Calculated properties

[DFT-r2SCAN] Li3Ni2In3 (R3m), H interstitial: H–host binding energy for a single guest atom = -0.07 eV, lattice volume expansion due to a single hydrogen interstitial = 3.8 Å3, net spin moment change of the simulation cell after inserting one hydrogen atom = 0.00 Bohr magnetons
[DFT-r2SCAN] Ta6Nb5Rh (Immm): bulk modulus B0 = 199 GPa
[DFT-r2SCAN] Sc2GaTe (Cmcm): bulk modulus B0 = 68 GPa
[DFT-r2SCAN] NaRh2O4 (Pnma): mean atomic volume = 10 Å³/atom; vs experimental value: volume = 10.51 Å³/atom (diffraction)